PBEsol predicts that LiY2O3H (space group #71) has an atomic volume of 10.1 A^3/atom.

rVV10 gives copper metasilicate (space group #51) (uniaxial strain ε = +3% along [010]) (remark: not the ground state) an atomic volume of 11.9 A^3/atom. When unstrained CuSiO3 (R-3) is measured, the volume is 15.50 Å³/atom (diffraction).

r2SCAN gives Hf8CuRuRh2 (space group #139) an atomic volume of 18.5 A^3/atom.

revTPSS predicts that PbSn3Se4 (space group #65) has an atomic volume of 27.2 A^3/atom.